r2SCAN+U predicts that Ni5ZrO4(BO3)2 in Pnma has a density of 5.33 g cm⁻³ and a formation energy with respect to competing phases of 3 meV/atom. phonons alone in r2SCAN, at 300 K predicts that Li4ZnGa in Cmcm has a r2SCAN electron mean free path at 300 K of 6.6 nm. r²SCAN gives cobalt distannide in I4/mcm a maximum atomic magnetic moment μ_max of 0.59 μB, a J_s of 0.00 T, an abs(P(E_F)) of 0.00 % and an energy of the lowest non-ferromagnetic order relative to the ferromagnetic state of -18 meV per magnetic atom. Boltzmann equation in r2SCAN gives Sc2GeTe in R-3m (remark: without scattering by electrons; metallic, and in good metals electrons carry most of the heat; the lattice part leaves out scattering by electrons, so may be too high) an electronic thermal conductivity at 300 K from the Wiedemann–Franz law (PBEsol) of 37.00 W/m·K, a κ_ph anisotropy ratio (max/min, 300 K, r2SCAN-BTE) of 1.01, a r2SCAN BTE phonon thermal conductivity κ_ph in the direction of poorest heat conduction at 300 K of 8.98 W/m·K and an average κ_L (r2SCAN, 300 K) of 9.05 W/m·K. Boltzmann equation in r2SCAN predicts that ordered Cd0.2Zn0.8Se0.8S0.2 in R3m (temperature: 300) has an average lattice thermal conductivity at 300 K from the Boltzmann transport equation with r2SCAN of 10.31 W/m·K, a r2SCAN BTE phonon thermal conductivity κ_ph in the direction of poorest heat conduction at 300 K of 7.83 W/m·K, a κ_ph anisotropy ratio (max/min, 300 K, r2SCAN-BTE) of 1.48, a mean relative phonon linewidth at 300 K (r2SCAN) of 1.0 % and a ratio of coherence conductivity κ_c to total lattice thermal conductivity κ_L at 300 K (BTE with the r2SCAN functional) of 1.00 %. r2SCAN+rVV10 predicts that CaY2Se2S2 in P2/m has a volume per atom of 26.7 Å³ per atom. r²SCAN gives Ca2La in Cmcm a density of 2.94 g cm⁻³, a formation energy with respect to competing phases of 16 meV/atom, an E_coh of 2.68 eV/atom and an electronic density of states at the Fermi level N(E_F) of 0.78 per eV per atom. r²SCAN predicts that tetragonal barium molybdate has a phonon thermal conductivity κ_ph in the direction where it is highest, from the Boltzmann equation with r2SCAN at 300 K of 2.76 W/m·K. Experimentally, ScP3O9 (I-43d) has a volume of 14.33 Å³/atom (diffraction). r²SCAN gives ScP3O9 in Cc a volume per atom of 13.3 Å³ per atom. r²SCAN predicts that PTeO5 in Pnma has a net magnetic moment μ of 0.00 μ_B/atom. r²SCAN gives a (10-14) slab of corundum-type Mg4Nb2O9 a specific surface energy of 1.29 J m-2. r²SCAN gives ZnRuO4 in P2/c a density of 6.00 g cm⁻³, a formation energy with respect to competing phases of 43 meV/atom and an E_coh of 4.29 eV/atom.